According to PBEsol, LaSi2NbO8 (I-4m2) has an a-axis length of 6.884 Å, a c of 5.981 Å, a theoretical density of 4.875 g cm⁻³, a ⟨dNN⟩ of 1.744 Å and a minimum nearest-neighbour distance of 1.633 Å.

At the PBEsol level, AuCsIBr2 (Fmmm) (remark: doubtful) shows a formation energy referenced to the I4/mmm phases of CsAuBr3 and CsAuI3 of 1.207 meV atom⁻¹.

At the PBEsol level, the (0 0 1) face of PtCoGeSi (P2_1) (5.5 Å film) shows an electron work function of 5.15 eV.

According to PBE, a (311) slab of Rh (about 11 Å thick, with Co for the outermost Rh) has an electron spin polarization in an energy window around EF of -16.24 % and a largest local spin magnetic moment μ_spin of 1.910 Bohr magnetons.

According to WC, silicon at the aluminum position in a sheet of AlN (1 in 16) (remark: doubtful: the k-mesh, or the interpolation on it, may be too coarse) has a computed max. energy gap near EF of 3.543 eV.

According to revPBE+D3(BJ), a 2D sheet of SnPbO2 (P4/nmm) (3 layers) (remark: doubtful) has an ionization potential of 3.14 eV.

According to HSE06@PBE, the (1 1 0) face of GeSiO4 (C222_1) (10.0 Å film) has a computed smallest direct gap of 5.766 eV.

Experiment gives MnO2 (P42/mnm) a formation enthalpy of -520 kJ/mol, or -1.8 eV/atom (298 K, Kubaschewski thermochemical tables). According to PBEsol, rutile MnO2 (remark: not the ground state) has a heat of formation of -1.74 eV atom⁻¹.

According to PBEsol, the (0001) face of Al3Cu2 (P-3m1) (5.0 Å film) has an E_surf of 1.31 J m-2.

In the lab, SnS2 (P-3m1) shows a formation enthalpy of -153.6 kJ/mol, or -0.53049 eV/atom (berndtite, 298 K). At the PBE+D3 level, 2H-SnS2 (remark: doubtful: it includes the strain energy of another functional's geometry) shows a heat of formation of -0.48 eV atom⁻¹.

In experiments on ZrSSe (P-3m1), the band gap is 1.46 eV (single crystal, n-type, approximate). According to HSE06@PBE, ZrSSe (C2/m) has a computed max. energy gap near EF of 1.512 eV and a computed E_gap (HOMO-LUMO) of 1.512 eV.

At the LDA level, a (100) slab of In2Hg (about 9 Å thick, with Au for the outermost Hg) (remark: doubtful) shows an electronic density of states near the Fermi level (within about 0.2 eV) of 0.486 states/eV per atom.